* trigonal Al3Ga3PtPd3La2 (P3m1): PET-MAD-S 1.6 (machine-learned potential) formation energy -0.90 eV atom⁻¹
* C54 titanium disilicide (Fddd): WC (remark: doubtful: it includes the strain energy of another functional's geometry) formation energy -0.63 eV atom⁻¹ [experiment: formation enthalpy -171 kJ/mol (solute-solvent drop calorimetry)]
* monoclinic SnSiO4 (P2): r2SCAN+D3(BJ) (remark: doubtful: it includes the strain energy of another functional's geometry) formation energy -2.26 eV atom⁻¹
* trigonal HgCdSeTe (P3m1): SevenNet-0 (machine-learned potential) formation energy -0.35 eV atom⁻¹
* cubic Sc4CN3 (Pm-3m): GGA-PBE formation energy -1.46 eV atom⁻¹
* orthorhombic TaVO4 (Cmmm): GGA-PBE (remark: doubtful: it includes the strain energy of another functional's geometry) formation energy -2.64 eV atom⁻¹
* rhombohedral Mg5CdO6 (R3): DFT-LDA (remark: doubtful: it includes the strain energy of another functional's geometry) formation energy -2.62 eV atom⁻¹
* orthorhombic SnNiCu2 (Pmn21): GGA-PBEsol formation energy -0.10 eV atom⁻¹ [experiment: SnNiCu2 (alloy, Fm-3m): formation enthalpy -56.39 kJ/mol (298 K, tin solution drop calorimetry)]
* Li4C2S5O (P1): GGA-PBE (remark: doubtful: it includes the strain energy of another functional's geometry) formation energy -0.74 eV atom⁻¹
* trigonal NbTaC (P3m1): WC (remark: doubtful: it includes the strain energy of another functional's geometry) formation energy -0.61 eV atom⁻¹
* In6P2As2BiSb (C2): SevenNet-0 (machine-learned potential) formation energy -0.13 eV atom⁻¹
* SnGeS2Se2 (P21/m): r2SCAN meta-GGA (remark: doubtful: it includes the strain energy of another functional's geometry) formation energy -0.29 eV atom⁻¹
* SrCu2Sb2 (P4/nmm): DFT-LDA (remark: doubtful: it includes the strain energy of another functional's geometry) formation energy -0.46 eV atom⁻¹
* tetragonal AlGa2SbAs2 (I-4m2): GGA-PBE (remark: doubtful: it includes the strain energy of another functional's geometry) formation energy -0.30 eV atom⁻¹
* orthorhombic Bi2Li9Sb (Immm): GGA-PBEsol formation energy -0.60 eV atom⁻¹
* tetragonal B2PN (P-4m2): DFT-LDA formation energy -0.49 eV atom⁻¹